[r²SCAN] ordered HgS0.25Se0.25Te0.5 (#82): volume = 31.5 Å3/atom
[r²SCAN] ZnCu2GeSe4 (#31), under biaxial strain of -0.8% in the (100) plane: volume = 21.6 Å3/atom [experiment: unstrained ZnCu2GeSe4 (I-42m): volume 21.73 Å³/atom (diffraction)]